DFT results

Within HSEsol, monoclinic Bi7O5F11 in #5 is found to have a V/N of 14.6 Å³/atom. In experiments on Bi7O5F11 (C2), the volume is 14.85 Å³/atom (293 K, diffraction).

Within HSE, NdFeO3 in Pnma (remark: in its own antiferromagnetic order; 4f moments left out) is found to have a net magnetic moment μ of 0.00 μB per atom.

Within revPBE, fluorite ZrO2 is found to have a frequency of the highest optical mode at Γ with LO–TO splitting of 624 cm-1 and a longitudinal optical phonon frequency at the Γ point of 624 cm-1. In experiments on it, the zone-centre LO phonon is 680 cm⁻¹ (fluorite).

cubic Ba4Ag3Ge20 in #223 was studied in GGA-PBE, where its formation energy equals -0.27 eV per atom.

orthorhombic Eu3Sb4S9 in #62 was studied in r2SCANh, where its local spin moment on Eu equals 6.89 μB.

rutile SnO2 in P42/mnm was studied in GGA-PBE, where its frequency of the highest optical mode at Γ with LO–TO splitting equals 706 cm-1.

Within revPBE, Ti5Ge3 in P63/mcm is found to have a formation energy of -0.68 eV per atom. In the lab, Ti5Ge3 (P63/mcm) shows a formation enthalpy of -558 kJ/mol, or -0.723 eV per atom (give or take 0.052, by the third law with an estimated entropy, at 298 K, by Knudsen effusion mass spectrometry).

L12 LuPt3 was studied in HSE06+D3, where its formation energy equals -1.20 eV per atom.

Ba2TiO4 in P21/c was studied in PET-OMATPES (a learned potential that was trained on r2SCAN), at its own relaxed structure and not DFT's, where its V/N equals 17.8 Å³/atom. Measurements on it find a volume of 17.65 Å³/atom (diffraction).

Within revPBE+D3, orthorhombic K2SO4 is found to have a formation energy of -1.92 eV per atom. Measurements on K2SO4 (Pnma) find a formation enthalpy of -1438 kJ/mol, or -2.129 eV per atom.

Within PBE+U, alpha-Bi2Mo3O12 is found to have a formation energy of -1.86 eV per atom.

B1 YbTe was studied in GGA-PBE, where its frequency of the q = 0 transverse optical mode equals 111 cm-1. In experiments on it, the zone-centre TO phonon is 98 cm⁻¹ (IR).

Within LDA, monoclinic Ga4SnS7 in #7 is found to have a cell parameter a of 7.150 Å, a b lattice parameter of 6.252 Å, a c of 12.243 Å and an interaxial angle β of 107.01 °. Experimentally, it has a = 7.269, b = 6.361, c = 12.408 Å (293 K, X-ray diffraction, on the paper's own axes).

α-VIr was studied in revPBE+D3, where its net magnetic moment μ equals 0.00 μB per atom.

Within r2SCAN+rVV10, CuNb3O8 in P21/c is found to have an atomisation energy per atom of 6.55 eV per atom.

sphalerite ZnSe was studied in MS2, where its cell parameter a equals 5.644 Å. When it is measured, a = 5.669 Å (300 K).